wurtzite ZnS (space group No. 186) (+1.5% biaxial strain in the (0001) plane) was studied in Stillinger-Weber (force field), where its E(ε) − E(0) equals 2.498 meV/atom and its average in-plane stress (σxx + σyy)/2 (tensile > 0) equals 1.359 GPa.
Within optB88-vdW, rutile IrO2 (-2.25% biaxial strain in the (100) plane) is found to have a DOS near EF (about ±0.2 eV) of 0.511 states/eV per atom, an E(ε) − E(0) of 11.22 meV/atom and an average in-plane stress (σxx + σyy)/2 (tensile > 0) of -7.173 GPa.
Within DFT (r2SCAN), beta-NaN3 (at 6 GPa) is found to have a relative volume change of -14.21 %.
In the lab, unstrained SiC (6H, P63mc) shows an electron mass of 0.61 m_e. 2H-SiC (+1.5% shear strain between [0001] and [11-20]) was studied in RPBE, where its electron band mass equals 0.37 mₑ.
zinc-blende AlAs (space group No. 216) (+1.5% biaxial strain in the (110) plane) was studied in GFN1-xTB (tight binding), where its lowest optical-branch frequency at the BZ center (negative for an imaginary mode) equals 321.1 cm-1.
Within DFT-PBE, D03 LaMg3 (remark: doubtful) is found to have a mean carrier speed at the Fermi energy of 5.343 10⁵ m/s.
When PbF2 (cubic, Fm-3m) at ambient pressure is measured, the band gap is 5.0 eV. beta-PbF2 (at 15 GPa) was studied in DFT (LDA), where its computed bandgap equals 4.1 eV.
Measurements on unstrained BAs (F-43m) find a volume of 13.63 Å³/atom (diffraction). cubic BAs (space group No. 216) (-1.2% biaxial strain in the (001) plane) was studied in PBE+D3, where its atomic volume equals 13 A^3/atom.
Within DFT-PBEsol, LaRu2Si2 (space group No. 139) is found to have a phonon-limited basal-plane resistivity at 300 K of 24.53 μΩ cm, a phonon resistivity ρph parallel to c at T = 300 K of 8.819 μΩ cm, a dimensionless electron–phonon coupling λel-ph of 0.246 and an average distance an electron travels between collisions at 300 K of 10.46 nm.
Within PET-OMAD-S (machine-learned potential), WSi (space group No. 221) (remark: without LO-TO splitting) is found to have a maximum zone-center phonon frequency (no LO-TO splitting) of 301 cm-1.
Within PBE0@PBE, alpha-Mg3Sb2 (at 1 GPa) is found to have a computed direct gap Eg,dir of 2.394 eV.
Within DFT (r2SCAN), RuPtAgAl (space group No. 216) is found to have an atomic volume of 15 A^3/atom.
hcp Cd (at 2 GPa) was studied in PBE+D4 (remark: without LO-TO splitting), where its maximum zone-center phonon frequency (no LO-TO splitting) equals 130 cm-1.
ordered Sr0.75Ca0.25Te (space group No. 221) was studied in DFT-PBEsol, where its atomic volume equals 35 A^3/atom.
In experiments on CdSe (F-43m), the band gap is 1.7 eV (zincblende, 300 K). Within GW (G0W0 from PBE), zinc-blende CdSe is found to have a computed direct gap Eg,dir of 1.289 eV.
ordered AlAs0.5Sb0.5 (space group No. 115) (-1.2% uniaxial strain along [001]) was studied in DFT-PBEsol, where its E(ε) − E(0) equals 0.717 meV/atom and its uniaxial normal stress (compression negative) equals -0.709 GPa.
hexagonal close-packed Zr (+2.4% uniaxial strain along [11-20]) was studied in DFT (r2SCAN), where its DOS near EF (about ±0.2 eV) equals 0.867 states/eV per atom, its Drude ħω_p (rms average over x, y and z) equals 4.079 eV, its direction-averaged ρλ equals 14.22 10⁻¹⁶ Ω m², its E(ε) − E(0) equals 4.072 meV/atom and its uniaxial normal stress (compression negative) equals 2.304 GPa.
As measured, In0.5Al0.5P (alloy, F-43m) has a smallest direct gap of 2.61 eV (film, 6e+17 carriers per cm³, p-type cladding layer in laser structure, photoreflectance). Within HSE06@PBE, ordered In0.5Al0.5P (space group No. 156) is found to have a computed direct gap Eg,dir of 2.392 eV.
Within DFT-PBE, rhombohedral Al4C3 (at 20 GPa) is found to have an electron band mass of 0.34 mₑ.
In experiments on BN (F-43m), the shear modulus is 405 GPa (cubic, polycrystal, 298 K), the Young's modulus is 850 GPa (cubic, ceramic, 298 K), the C11 is 820 GPa (cubic, 298 K), the C12 is 190 GPa (cubic, 298 K) and the C44 is 480 GPa (cubic). BN (space group No. 216) was studied in DFT-PBEsol, where its Hill shear modulus equals 389.7 GPa, its Hill Young's modulus EH equals 875.2 GPa, its elastic stiffness constant C11 equals 792.9 GPa, its elastic stiffness constant C12 equals 183.9 GPa and its elastic stiffness constant C44 equals 459.7 GPa.
ordered Zr0.75Ti0.25N (space group No. 221) was studied in PET-OMAD-S (machine-learned potential), where its atomic volume equals 11 A^3/atom.
NaO3Br (space group No. 160) was studied in DFT (r2SCAN), where its electron band mass equals 0.63 mₑ.
Experiment gives AuGa2 (Fm-3m) at ambient pressure a volume of 18.57 Å³/atom (diffraction). Within WC, AuGa2 (space group No. 225) (at 2.5 GPa) is found to have an atomic volume of 19 A^3/atom.
Within PET-OMAD-S (machine-learned potential), ordered MgTe0.5Se0.5 (space group No. 8) is found to have an E_form of -1.0 eV/atom.
MoTaC2 (space group No. 160) was studied in DFT-PBE, where its computed bandgap equals 0.0 eV.
Hf2CN (space group No. 123) was studied in DFT (r2SCAN), where its DOS near EF (about ±0.2 eV) equals 0.215 states/eV per atom and its mean carrier speed at the Fermi energy equals 9.239 10⁵ m/s.
α-MoB2 (space group No. 191) was studied in DFT-PBEsol, where its basal-plane resistivity scaling figure of merit (ρ0λ) equals 5.537 10⁻¹⁶ Ω m² and its bulk resistivity × MFP, c direction equals 4.528 10⁻¹⁶ Ω m².
TiTaCu2 (space group Pmmm) was studied in PET-OMat-S (machine-learned potential) (remark: without LO-TO splitting), where its maximum zone-center phonon frequency (no LO-TO splitting) equals 246 cm-1.
Within PET-OMAD-S (machine-learned potential), TaAl5 (space group P6322) is found to have an atomic volume of 16 A^3/atom.
Experimentally, La2O2S (P-3m1) has a thermal conductivity of 0.05 W/(cm K), or 5 W/(m K) (hexagonal, single crystal). Within PET-OMAD-S+D3(BJ) (machine-learned potential), hexagonal La2O2S (space group P-3m1) is found to have a mean phonon thermal conductivity κph at a temperature of 300 K of 8.479 W/m-K, a phonon thermal conductivity perpendicular to the c-axis at 300 K of 10.15 W/m-K, a c-axis component of the lattice thermal conductivity tensor at 300 K of 5.130 W/m-K and an isotopically pure lattice thermal conductivity κ_pure at 300 K, averaged over x, y and z of 8.498 W/m-K.
Within revPBE, LaGa2 (space group No. 191) is found to have a DOS near EF (about ±0.2 eV) of 0.543 states/eV per atom and a mean carrier speed at the Fermi energy of 4.687 10⁵ m/s.
B2 PdCu (+2% uniaxial strain along [110]) was studied in DFT (r2SCAN), where its mean carrier speed at the Fermi energy equals 4.180 10⁵ m/s, its Drude ħω_p (rms average over x, y and z) equals 5.914 eV, its direction-averaged ρλ equals 10.31 10⁻¹⁶ Ω m², its E(ε) − E(0) equals 2.219 meV/atom and its uniaxial normal stress (compression negative) equals 2.704 GPa.